Simulation summary

Al2Cd (I4/mmm) by DFT-PBE → formation energy 0.1 eV/atom
silver aluminum gallium sulfide (Ag₂AlGaS₄) (I-4, tetragonal) by DFT-PBE → lowest optical phonon at the zone centre (negative if imaginary) 36.17 cm⁻¹
WC-type NbN (P-6m2, hexagonal), -0.5% equibiaxial strain in (0001) by PET-MAD-S 1.6 (machine-learned potential) → lowest optical phonon at the zone centre (negative if imaginary) 502.9 cm⁻¹
rhenium nickel silicide (ReNi₂Si) (Fm-3m, cubic) by optB86b-vdW → density of states within about 0.2 eV of the Fermi level 1.187 states/eV per atom, mean Fermi velocity 2.476 10⁵ m/s, spin polarisation near the Fermi level -4.63 %
Nb2W2S5Se3 (P3m1) by rSCAN (remark: doubtful) → density of states within about 0.4 eV of the Fermi level 0.356 states/eV per atom
ruthenium oxide (RuO₂) (P4₂/mnm, tetragonal), -1.2% equibiaxial strain in (001) by r²SCAN+rVV10 → density of states within about 0.2 eV of the Fermi level 0.461 states/eV per atom
tungsten ruthenium iridium oxide (WRuIr₂O₈) (Cmmm, orthorhombic), -3% equibiaxial strain in (100) by DFT (r2SCAN) → calculated band gap 0.0 eV
WNbS3Te (P3m1) by DFT (LDA) → density of states within about 0.2 eV of the Fermi level 0.859 states/eV per atom
lanthanum bismuth iron oxide (LaBi₂FeO₆) (R3, rhombohedral), pressure: 20 GPa by LAK → net magnetic moment 0.5 μB/atom
MgGeO3 (R32) by DFT-PBEsol → volume 10 Å³/atom; vs expt.: MgGeO3 (C2/c): volume 10.88 Å³/atom (293 K, diffraction)
orthorhombic MgSiN2 (Pna21) by MS2 → mean electron effective mass 0.34 m_e
Mg₂Zn₂SeTe₃ (R3m, rhombohedral) by DFT-PBE → density 4.431 g/cm³, mean distance to the nearest neighbour 2.654 Å, lattice constant a 4.393 Å, lattice constant c 43.13 Å, mean distance from the Mg site to its 4 nearest neighbours 2.704 Å
Pd₃Ni₄Ge₄Si (I4mm, tetragonal) by PET-OMat-S (machine-learned potential) → formation energy -0.3 eV/atom
Na₂Nb₂O₃Te₃ (R3m, rhombohedral) by hybrid DFT (HSE06) → calculated band gap 0.0 eV
V₄CN₃ (P3m1, trigonal), -1.5% [11-20] uniaxial strain by DFT-PBE → density of states within about 0.2 eV of the Fermi level 0.732 states/eV per atom, energy relative to the unstrained cell 0.869 meV/atom, uniaxial stress, positive in tension -1.793 GPa
wurtzite CdS, -1% equibiaxial strain in (10-10) by vdW-DF-cx (remark: without LO-TO splitting) → highest zone-center phonon frequency 299 cm-1; vs expt.: CdS (F-43m): highest zone-centre phonon 246 cm⁻¹ (film, 4.1 nm, 100 K, in situ resonant Raman)
NbMoS3Se (P3m1) by PBE+D3(BJ) → formation energy -1.0 eV/atom
hafnium nickel antimonide (Hf₃Ni₃Sb₄) (I-43d, cubic) by DFT-PBE → volume 19 Å³/atom
Pt-Cd-In compound PtCdIn₈ (C222, orthorhombic), lattice fixed to that of NiCdIn₈ by DFT-PBEsol → mean distance to the nearest neighbour 2.757 Å, mean distance from the Pt site to its 8 nearest neighbours 2.743 Å
Cs₂Ge₂Br₃I₃ (Cm, monoclinic) by PBE+D3(BJ) (remark: doubtful: it includes the strain energy of another functional's geometry) → formation energy -1.3 eV/atom
C54-TiSi₂ by optB86b-vdW → density of states within about 0.2 eV of the Fermi level 0.374 states/eV per atom
IrNiGeSi (Pmc2₁, orthorhombic), +2.4% [001] uniaxial strain by MS2 → density of states within about 0.2 eV of the Fermi level 0.356 states/eV per atom
Hg₂SSe (Cm, monoclinic) by SevenNet-0 (machine-learned potential) → shear modulus (Hill average) 10.55 GPa, Young's modulus (Hill average) 29.32 GPa, Poisson's ratio (Hill average) 0.390, longitudinal speed of sound in a polycrystal 2.824 km/s, transverse speed of sound in a polycrystal 1.198 km/s, elastic Debye temperature 131.3 K
GeSi₅C₆ (P3m1, trigonal) by GFN1-xTB (tight binding) → hole mass (harmonic mean over directions) 0.939 m_e
Nb-Mo compound NbMo₂ (P-3m1, trigonal) by MACE-MPA-0 (machine-learned potential) (remark: without LO-TO splitting) → highest zone-center phonon frequency 231 cm-1
gallium indium nitride (Ga₂InN₃) (I4/mmm, tetragonal) by PET-OMat-S (machine-learned potential) → lowest optical phonon at the zone centre (negative if imaginary) -155.9 cm⁻¹
antifluorite Mg₂Ge (Fm-3m, cubic) by HSE06@PBE → calculated band gap 0.5 eV; vs expt.: band gap 0.55 eV (polycrystal, thermal gap, extrapolated to 0 K)
2H-GaAs, pressure: 1 GPa by SevenNet-l3i5 (machine-learned potential) (remark: without LO-TO splitting) → highest zone-center phonon frequency 222 cm-1; vs expt.: GaAs (P63mc): highest zone-centre phonon 267 cm⁻¹ (nanostructure, Raman scattering at room temperature)
Tb-Co-Ni compound TbCo₂Ni₃ (Cmmm, orthorhombic), +1% equibiaxial strain in (100) by DFT-PBEsol → longest distance from Tb to its first shell of neighbours 3.133 Å, strain normal to the (100) plane -0.847 %
CoZnO2 (P3m1) by rigid-ion Morse (force field) → lowest optical phonon at the zone centre (negative if imaginary) 55.12 cm⁻¹
NaGaTe2, sheet by DFT-PBEsol (remark: doubtful) → work function 5.3 eV
SnCaHf2O6 (Amm2) by HSE06@PBE → calculated band gap 4.4 eV